Calculated properties

According to r²SCAN, the point defect Nb_{Ti} in TiTaC [Imma, no. 74] (1 in 8) has a substitution energy of 0.29 eV.
At the GGA-PBE level, CoNiGeSi(010) surface [Pmc21, no. 26] (5.9 Å film) shows an average nearest-neighbor distance of 2.268 Å, a slab thickness between the outermost nuclei of 4.545 Å and a smallest interatomic separation of 2.232 Å.
According to r²SCAN, the neutral point defect V_{O} (5-fold site) in MgTiO3 [C2/m, no. 12] (30-atom cell, from the pure elements) has a formation energy E_f of 6.48 eV.
At the GGA-PBEsol level, Zn3SSeTe [P3m1, no. 156] shows a calculated max. energy gap near EF of 0.254 eV and a calculated ε(lowest unoccupied) − ε(highest occupied) of 0.254 eV.
According to revTPSS, a neutral Hf vacancy in HfNbN2 [P-3m1] (32-atom cell) has a DOS near EF (about ±0.4 eV) of 0.291 states/eV per atom.
At the GGA-PBEsol level, orthorhombic OsB2 shows a unit cell dimension a of 2.868 Å, a length of lattice vector b of 4.675 Å and a c of 4.070 Å. In experiments on it, a = 4.685, b = 2.873, c = 4.077 Å (orthorhombic, powder XRD, on the paper's own axes).
According to PW91, ordered SrHf0.5Zr0.5O3(100) surface [I4/m, no. 87] (8.6 Å film) has an EA of 1.74 eV.
According to r²SCAN, the point defect Ba_{Rb} in body-centered cubic Rb (1 in 32) has a substitution energy of 0.57 eV.
At the GGA-PBE level, MgCdZn4O6 [P3m1] shows a calculated max. energy gap near EF of 0.364 eV and a calculated ε(lowest unoccupied) − ε(highest occupied) of 0.364 eV.
At the PET-MAD-S 1.6 (machine-learned potential) level, AgSbS3 [C2/m, no. 12] shows an isotropic shear modulus μ (Hill approximation) of 7.53 GPa, a Young's modulus E in the Hill approximation of 19.31 GPa, a highest zone-center phonon frequency of the computed cell of 405.5 cm-1, a Poisson's ratio (Voigt–Reuss–Hill average) of 0.283, a longitudinal wave velocity of the polycrystalline aggregate of 2.429 km/s and a transverse wave speed cT in a polycrystalline solid of 1.337 km/s.
According to PET-OMAD-S (machine-learned potential), KYS2(11-20) surface [R-3m, no. 166] (8.1 Å film) has a specific surface energy of 0.71 J m-2.
At the revPBE+D3(BJ) level, a two-dimensional crystal of ordered SnTe0.25S0.75Se [P3m1, no. 156] (2 layers) (remark: doubtful) shows an IP of 5.67 eV.